Calculated properties

Compound & Symmetry & Case & Method & Remark & Computed electronic band gap [eV] & experiment \\
\hline
ordered Cd$_{0.5}$Zn$_{0.5}$F$_{2}$ & - & atomically thin sheet & GGA-PBE & - & 3.94 & - \\
In2Ga2P3As & R3m & -3% biaxial strain in the (0001) plane & GGA-PBEsol & doubtful: the gap is so narrow that the bands may be crossed or inverted & 0.11 & - \\
monoclinic Ta$_{2}$Nb$_{3}$TiC$_{6}$ & Pm & -3.6% [010] uniaxial strain & GGA-PBEsol & - & 0.00 & - \\
tetragonal ordered LiCuSe$_{0.5}$Te$_{0.5}$ & P4mm & - & WC & - & 0.68 & - \\
tetragonal V$_{2}$WCrN$_{2}$ & P4mm & lattice fixed to that of Nb$_{2}$WCrN$_{2}$ & GGA-PBE & doubtful & 0.00 & - \\
InGaN2 & P3m1 & - & r2SCAN meta-GGA & - & 0.68 & In0.5Ga0.5N (alloy, wurtzite, P63mc): band gap = 1.75 eV (film, 295 K, optical absorption) \\
trigonal ordered Sc$_{0.25}$Ga$_{0.25}$Al$_{0.5}$N & P3m1 & (0001) in-plane biaxial strain of -1.5% & GW (G0W0 from PBEsol) & - & 4.35 & - \\
cubic scandium arsenide & Fm$\bar{3}$m & lattice fixed to that of ScS & PW91 & - & 0.00 & unstrained ScAs (Fm-3m): band gap = 0 eV (metallic, no gap) \\
cubic STO & Pm$\bar{3}$m & +1.2% [110] uniaxial strain & GW (G0W0 from LDA) & - & 3.32 & unstrained SrTiO3 (Pm-3m): band gap = 3.2 eV (powder, photoelectrochemical photocurrent spectrum) \\
brucite-type H$_{2}$NiO$_{2}$ & - & - & HSE06 hybrid DFT & - & 4.64 & band gap = 3.5 eV (powder, UV-Vis diffuse reflectance edge) \\
monoclinic ordered Sn$_{0.75}$Ge$_{0.25}$O & Cm & - & PBE0 & - & 2.94 & - \\
rhombohedral ordered Rb$_{0.5}$Li$_{0.5}$TaO$_{3}$ & R32 & - & HSE06@PBE & - & 4.15 & - \\
Ga3Al4P2As5 & Cm & -2% biaxial strain in the (010) plane & DFT-LDA & - & 1.05 & - \\
orthorhombic Pb$_{3}$Hg$_{3}$STe$_{5}$ & Pmmm & - & GGA-PBE & - & 0.00 & - \\
rock salt magnesium oxide & - & (111) in-plane biaxial strain of -0.8% & GW (G0W0 from PBE) & - & 7.03 & unstrained MgO (Fm-3m): band gap = 7.8 eV (direct) \\
orthorhombic MoTi$_{3}$Si$_{2}$Ge$_{2}$ & Pmm2 & - & r2SCAN meta-GGA & - & 0.00 & - \\
orthorhombic silicon disulfide & - & - & PBEsol+D3(BJ) & doubtful: it relaxed to a cell whose proportions differ from the given one's by over 8% & 2.36 & - \\
hexagonal ZrMoSi & P$\bar{6}$2m & at 3 GPa & optB88-vdW & - & 0.00 & - \\
orthorhombic ordered KCl$_{0.5}$I$_{0.5}$ & Amm2 & - & HSE06@PBE & - & 4.89 & - \\
Cr2OSI2 & Pmm2 & - & B3LYP & - & 1.89 & - \\
tetragonal HfSnO$_{4}$ & P$\bar{4}$m2 & - & GW (G0W0 from PBE) & - & 2.83 & - \\
3C-silicon carbide & - & at 2 GPa & B3PW91 & - & 2.80 & SiC (cubic 3C zincblende, F-43m) at ambient pressure: band gap = 2.4 eV \\
monoclinic ordered In$_{0.25}$Ga$_{0.25}$Al$_{0.5}$N & Cm & uniaxially strained by +2.4% along [010], zero transverse strain & HSE06@PBE & - & 2.98 & - \\
KYS2 & R-3m & +0.5% uniaxial strain along [11-20] & HSE06@PBE & - & 3.41 & KYS2 (R-3m): optical gap = 4.01 eV (at room temperature, from photoluminescence excitation spectra, on an Eu-doped single crystal) \\